Simulation summary

r2SCAN gives Ni6SnSe2 (I4mm) (remark: the magnetic order is undecided) a net magnetization of 0.0 Bohr magnetons per atom.
r2SCAN gives BaFe4Ge4 (P4/mmm) a density ρ of 5.65 g/cc, a decomposition energy ΔEd (compound minus competing phases) of 325 meV/atom, an atomisation energy per atom of 3.95 eV atom⁻¹ and a N(EF) of 0.26 per eV per atom.
r2SCAN gives Rb2Ba4Si2O9 (C2/m) a heat of formation of -2.9 eV atom⁻¹.
r²SCAN+U predicts that NiRuSbO6 (P42nm) has a density ρ of 6.43 g/cc and a N(EF) of 0.037 per eV per atom.
r2SCAN gives Tb2AuGe6 (Amm2) an atomic volume of 20 A^3/atom.
r²SCAN+D4 predicts that C5H2NBrCl4 (P1) (no spin) has a density ρ of 2.07 g/cc.
r2SCAN gives Mn3In (P63/mmc) a maximum local magnetic moment of 3.96 μB, a magnetisation μ0M of 0.69 T, a magnitude of the spin polarisation P at the Fermi energy of 17 % and a lowest energy among non-FM spin configurations, referenced to FM of -65 meV per magnetic atom. In experiments on Mn3In (gamma-brass (D8_2) type, I-43m), the saturation moment per atom is 0.038 μB (77 K).
r2SCAN predicts that WMn2Co4Ge (I41/amd) has a maximum local magnetic moment of 3.42 μB, a magnetisation μ0M of 1.42 T, a magnitude of the spin polarisation P at the Fermi energy of 76 % and a lowest energy among non-FM spin configurations, referenced to FM of 228 meV per magnetic atom.
r2SCAN gives B1 sodium chloride an atomic volume of 22 A^3/atom. Experimentally, it has a volume of 22.42 Å³/atom (295 K, diffraction).
r2SCAN gives Eu2HF3 (P-62m) (remark: the magnetic order is undecided) a net magnetization of 2.3 Bohr magnetons per atom.
r²SCAN+rVV10 gives thallium fluoride (Pbcm) a density ρ of 9.03 g/cc and an atomisation energy per atom of 3.49 eV atom⁻¹. When it is measured, the density is 8.23 g/cm³ (277 K) and the cohesive energy is 582 kJ/mol (heats of formation).
PBE predicts that La2Os2CuBr (P-3m1) has a calculated VBM–CBM gap of 0.0 eV.